Computed values

(112)-oriented scheelite calcium tungstate surface by r2SCAN -> adsorption energy of intact H2 (r²SCAN) -0.17 eV
C3 Ta2 Zr2 (space group C2/m), O_i by r2SCAN -> binding energy of a single interstitial O atom 3.45 eV, lattice volume expansion due to a single oxygen interstitial 0.3 Å3, change in the cell's net magnetic moment due to a single oxygen interstitial 0.00 μ_B
Ge1 Mn2 (space group P63/mmc) by r2SCAN -> density 7.01 g/cm³, E_hull (compound itself excluded from the hull) 29 meV atom⁻¹, cohesive energy of the solid 3.60 eV atom⁻¹, total DOS at the Fermi energy 0.41 per eV per atom
Li3 N3 Re1 (space group P21/c), H_i by r2SCAN, against HSE06's band edges -> defect donor level below the conduction band edge 1.05 eV, acceptor level above the VBM 2.21 eV, trap depth of the deepest defect level, relative to the nearest band edge 1.05 eV
La2 O1 Sc2 (space group P-3m1) by r2SCAN -> shear modulus G 19 GPa, Young's modulus of elasticity 49 GPa
Kurrol's salt (sodium metaphosphate) (space group P21/c), (10-2) facet by band alignment in G0W0 (on r2SCAN's bands) -> E_vac − E_VBM (G0W0, lowest-energy surface) 9.96 eV, G0W0 electron affinity of the most stable surface 0.80 eV
nitrosyl fluoride (space group P212121) by r2SCAN+rVV10 -> volume per atom 13.4 Å^3/atom
NiAgIn4 (space group P4/nbm) by r2SCAN -> volume per atom 20.3 Å^3/atom
Ba1 Cs2 Nb2 O7 (space group C2/m) by HSE06 -> theoretical direct band gap 3.89 eV, theoretical band gap with SOC 3.41 eV
lithium disilicate (space group Ccc2), spin-unpolarized by r2SCAN -> volume per atom 11.3 Å^3/atom; vs lab value: Li2Si2O5 (Ccc2): volume 11.23 Å³/atom (293 K, diffraction)
triclinic magnesium pyrovanadate, neutral Vac_O by r2SCAN -> total magnetic moment difference (cell with one vacancy minus perfect cell) 2 μ_B
O5 Pa1 Ta1 (space group C2/c) by r2SCAN -> density 8.22 g/cm³, E_hull (compound itself excluded from the hull) -10 meV atom⁻¹, cohesive energy of the solid 7.53 eV atom⁻¹